Computed values

Compound & Symmetry & Case & Functional & Remark & Result & expt. \\
\hline
Ag2In6Ga2As7Te3 & C2 & - & r²SCAN & - & volume 28.6 Å³/atom & - \\
Ti3C2S2 & R-3m, No. 166 & - & r²SCAN & - & volume 13.7 Å³/atom & - \\
Cu4Mg4PdO9 & C2/m, No. 12 & - & a learned potential, on a structure that the potential relaxed and DFT didn't & - & volume by a learned potential, on a structure that it relaxed and DFT didn't 9.86 Å³ per atom; formation energy by a learned potential, on a structure that it relaxed and DFT didn't -1.712 eV per atom; energy above rivals by a learned potential, on a structure that it relaxed and DFT didn't 90 meV per atom & - \\
MgAl2SiN4 & Pmn21 & - & r²SCAN & - & bulk modulus 199 GPa & - \\
Na3VO4 & P-1, No. 2 & (100) slab & r²SCAN & - & surface energy 0.44 J/m2 & - \\
AgCuBeSiTe4 & I-4, No. 82 & - & HSE & - & theoretical least direct gap 0.98 eV; theoretical band gap with spin-orbit coupling 0.60 eV; density 5.59 g/cm³; energy above competing phases 52 meV/atom & - \\
Gd16NbSi7O40 & P1, No. 1 & - & r²SCAN & the magnetic order is undecided & net magnetic moment 0.02 μB/atom & - \\
KGd3O2NI3 & C2/m, No. 12 & - & r2SCAN+rVV10 & - & volume 26.5 Å³/atom & - \\
Cu16Mg8RuSi7Se24S8 & Cm, No. 8 & - & r2SCANh & - & net magnetic moment 0.00 μB/atom & - \\
orthorhombic SrCuO2 & - & - & r²SCAN & - & volume 14.2 Å³/atom & - \\
Ba5In3HfTa3O18 & P-1, No. 2 & neutral missing indium atom (V_{In}), under indium-rich conditions & r²SCAN & - & formation energy 0.39 eV & - \\
Ba2SnAs4 & I-42d, No. 122 & elements: metals & r²SCAN & - & energy of the cheapest swap of two unlike atoms 1.07 eV & - \\
Sr2Th3Ge3C & P63/mcm & - & r²SCAN & - & shear modulus 38 GPa; Young's modulus 96 GPa & - \\
NaCo4Be2As2 & P4/mmm, No. 123 & - & r²SCAN & - & formation energy -0.16 eV/atom & - \\
YCCl & C2/m, No. 12 & - & rev-vdW-DF2 & - & net magnetic moment 0.00 μB/atom & - \\
BeSc2Te4 & Pnma, No. 62 & start: r²SCAN & GW (G0W0@r2SCAN) & - & theoretical band gap 1.63 eV & - \\
Ca3WO6 & Ia-3, No. 206 & - & r²SCAN & - & volume 13.7 Å³/atom & Ca3WO6 (P21/c): volume 12.91 Å³/atom (diffraction) \\
GeO2 & I4/m & - & HSE & - & net magnetic moment 0.00 μB/atom & - \\
Y2O2(SO4) & C2/c, No. 15 & - & HSE & - & theoretical band gap 6.97 eV & - \\
NiPtSi2 & Pmc21, No. 26 & - & r²SCAN & - & bulk modulus 186 GPa & - \\
Bi2MgO4 & P21/c & - & r2SCAN+rVV10, for its lowest face & - & surface energy 0.59 J/m²; ionisation energy of the face 6.36 eV & - \\
HfRuTe & F-43m, No. 216 & (110) slab & r²SCAN & on (110), C next to Hf and Ru, H to Ru & barrier to splitting gaseous CH4 in r2SCAN 0.32 eV; barrier to splitting adsorbed CH4 in r2SCAN 0.57 eV; transition-state energy for splitting CH4 in r2SCAN 0.32 eV & - \\
SrY3Si4 & Cmcm, No. 63 & - & r2SCAN+rVV10 & - & formation energy -0.78 eV/atom & - \\
AcAl2 & P6/mmm & - & GGA-PBEsol & - & shear modulus 45 GPa; Young's modulus 108 GPa & - \\